cubic ReO3
functional: PBEsol
Drude plasma energy (mean over directions): 5.718 eV
resistivity times mean free path, ρλ (mean over directions): 13.17 10⁻¹⁶ Ω m²
measured: plasma energy 5.5 eV